DFT results

Q: What does DFT (PBE) give for Na3VOS3 (space group Cmc21)?
A: The volume is 21.8 Å^3/atom.
In the lab, Na3VOS3 (Cmc21) shows a volume of 21.18 Å³/atom (diffraction).

Q: What does DFT (r2SCAN) give for ThMn2Al2 (space group I4/mmm)?
A: The volume is 19.9 Å^3/atom.

Q: What does DFT (PBE) give for Cs2SiP2 (space group No. 72)?
A: The volume is 34.3 Å^3/atom.
In the lab, it shows a volume of 32.66 Å³/atom (diffraction).

Q: What does r²SCAN+rVV10 give for Rb2HgGePo4 (space group No. 121)?
A: The formation energy per atom is -0.48 eV per atom.

Q: What does HSEsol give for ZnAl2Se4 (space group Pm)?
A: The volume is 23.6 Å^3/atom.
In experiments on ZnAl2Se4 (I-4), the volume is 23.58 Å³/atom (diffraction).

Q: What does DFT (r2SCAN) give for SrGeRuO5 (space group No. 15)?
A: The volume is 12.8 Å^3/atom.

Q: What does hybrid DFT (HSE06) give for ordered Sc2I1.5Cl1.5 (space group No. 8)?
A: The calculated electronic band gap is 0.87 eV.

Task: estimate the the learned potential PET-MAD, at its own relaxed structure and not DFT's result for Cs6BiTeF (space group No. 216).
Answer: equilibrium volume predicted by a machine-learned interatomic potential 45.10 Å^3/atom, formation energy of the structure optimised solely with a machine-learnt potential -1.252 eV per atom and distance to the convex hull for the structure optimised solely with a machine-learnt potential 43 meV per atom

Q: What does r²SCAN+rVV10 give for VI3 (vanadium triiodide) (space group No. 70)?
A: The volume is 34.9 Å^3/atom.

Task: estimate the DFT (r2SCAN) result for Cs4Al3F13 (space group No. 123).
Answer: calculated electronic band gap 6.90 eV

Task: estimate the DFT (r2SCAN) result for LiYSb2 (space group No. 129) (spin polarization neglected).
Answer: shear elastic modulus 35 GPa and E-modulus 86 GPa

Q: What does HSEsol give for ordered Cs0.5K0.5AuCl3 (space group No. 8)?
A: The magnetization M is 0.00 μ_B/atom.

Q: What does DFT (r2SCAN) give for LiRuO3 (space group R-3)?
A: The volume is 9.7 Å^3/atom.

Q: What does DFT (PBE) give for Ti2Ni3Al (space group No. 164)?
A: The magnetization M is 0.00 μ_B/atom.

Task: estimate the RPBE result for NaAgTiF6 (space group No. 163) (compare: mixture).
Answer: RPBE equilibrium volume 16.77 Å^3/atom and RPBE formation energy -2.714 eV per atom

Task: estimate the r²SCAN+rVV10 result for Sc2GeF8 (space group No. 6).
Answer: crystal density 2.91 g/cc, E_hull (compound itself excluded from the hull) 45 meV per atom and E_coh per atom 5.46 eV per atom

Q: What does DFT (r2SCAN) give for Ta2Ni4P (space group No. 136)?
A: The calculated electronic band gap is 0.00 eV.

Task: estimate the DFT (LDA) result for Y2AlGe2 (space group Immm).
Answer: crystal density 5.75 g/cc and total density of states (TDOS) at E_F 0.53 per eV per atom

Task: estimate the r²SCAN+U result for K2MgCrF6 (space group No. 127).
Answer: crystal density 3.28 g/cc and E_hull (compound itself excluded from the hull) 37 meV per atom

Task: estimate the hybrid DFT (HSE06) result for Zn2Fe3MoO8 (space group No. 8).
Answer: magnetization M 0.00 μ_B/atom

Task: estimate the DFT (PBE) result for Ti4Fe5Sb4 (space group P-43m).
Answer: formation energy per atom -0.35 eV per atom

Task: estimate the r²SCAN+U result for NaNiCo2O6 (space group No. 12).
Answer: maximum on-site magnetic moment 0.96 μ_B, spontaneous magnetization 0.00 T and lowest energy among non-FM spin configurations, referenced to FM -27 meV per magnetic atom

Task: estimate the hybrid DFT (HSE06) result for LiPrSn (space group No. 186) (remark: 4f levels left out).
Answer: calculated electronic band gap 0.00 eV

Task: estimate the DFT (r2SCAN) result for Na2Cu2ZnTe3 (space group No. 186).
Answer: calculated electronic band gap 0.67 eV